DFT results

GGA-PBEsol predicts that NbO4W in Cmmm (-1.5% uniaxial strain parallel to [010]) has a calculated VBM–CBM gap of 0.00 eV. WC predicts that Ni2Se2Tl in I4/mmm has a calculated VBM–CBM gap of 0.00 eV. In the lab, it shows a band gap of 0 eV (a metal, no gap). r²SCAN gives F5Mo2 in C2/c (remark: not the ground state) a calculated VBM–CBM gap of 1.40 eV. r2SCAN+D3(BJ) gives CCaO3 in Pnma (biaxial ε∥ = -0.8%, (001) plane) a calculated VBM–CBM gap of 5.41 eV.